Simulation summary

Crystal	Symmetry	Case	Theory	Remark	Result	lab value
C1 Ge1 Si4	Cm, no. 8	(0 1 0) face, film thickness 5.4 Å	PET-MAD-S 1.6 (machine-learned potential)	-	surface energy σ 1.4 J/m^2	-
Ti₂BiAlO₆ (titanium bismuth aluminum oxide)	R3, no. 146	-	GGA-PBEsol	-	formation energy -2.5 eV atom⁻¹	-
LiAgF₄ (lithium silver fluoride)	P2₁/c, no. 14	(0 0 1) face, film thickness 12.1 Å	HSE06@PBE	-	calculated electronic band gap 2.7 eV	-
PbZnS₂ (lead zinc sulfide)	R3m, no. 160	-	GGA-PBEsol	-	average volume per atom 23 Å^3/atom	-
sodium tetraselenophosphate (Na₃PSe₄)	P-42₁c, no. 114	(1 0 0) face, film thickness 11.1 Å	GGA-PBEsol	-	calculated direct band gap 1.442 eV	-
hafnium monocarbide (HfC)	P6₃mc, no. 186	(10-10) face, film thickness 9.8 Å	HSE	doubtful: the step to a band edge, which was taken from another method's bands, may not hold here	calculated direct band gap 0.578 eV	-
IrRu	R-3m	-	GGA-PBEsol	-	N(E) within ~0.4 eV of EF 0.918 states/eV per atom	-
monoclinic gallia	-	(1 0 0) face, film thickness 11.9 Å	GGA-PBE	-	electron affinity 4.8 eV	electron affinity 4 eV (single crystal, (100) face, photoemission spectroscopy)
GaAlO₃ (gallium aluminum oxide)	R-3, no. 148	(10-11) face, film thickness 16.3 Å	MACE-MPA-0 (machine-learned potential)	-	surface energy σ 1.6 J/m^2	-
Bi2 S1 Se2	R-3m, no. 166	atomically thin sheet, N = 3 layers	LDA	-	calculated electronic band gap 0.3 eV	-
WSiGe	Pmmn	(010) surface, 12.0 Å film	GGA-PBEsol	-	N(E) within ~0.2 eV of EF 0.629 states/eV per atom	-
As1 Cr2 P1 S8	-	atomically thin sheet	HSE	doubtful: it includes the strain energy of another functional's geometry	mixing enthalpy ΔH_mix with respect to CrPS₄ and CrAsS₄ in the same 2D structure 2.300 meV atom⁻¹	-